Simulation summary

With revPBE+D3, we obtain for Ba$_3$ZnSb$_2$O$_9$ (space group P6$_3$/mmc) a volume of 14.6 Å3/atom. In experiments on it, the volume is 14.29 Å³/atom (diffraction).

Calculations on Bi2Mo2O9 (space group P21/c) with BLYP yield a volume of 16.3 Å3/atom. In the lab, it shows a volume of 14.81 Å³/atom (diffraction).

Calculations on Ni2TiAl (space group Fm-3m) with r2SCAN+D3 yield a volume of 12.3 Å3/atom.

Calculations on monoclinic Ba$_2$TiO$_4$ with DFT-r2SCAN yield a volume of 18.0 Å3/atom. When it is measured, the volume is 17.61 Å³/atom (diffraction).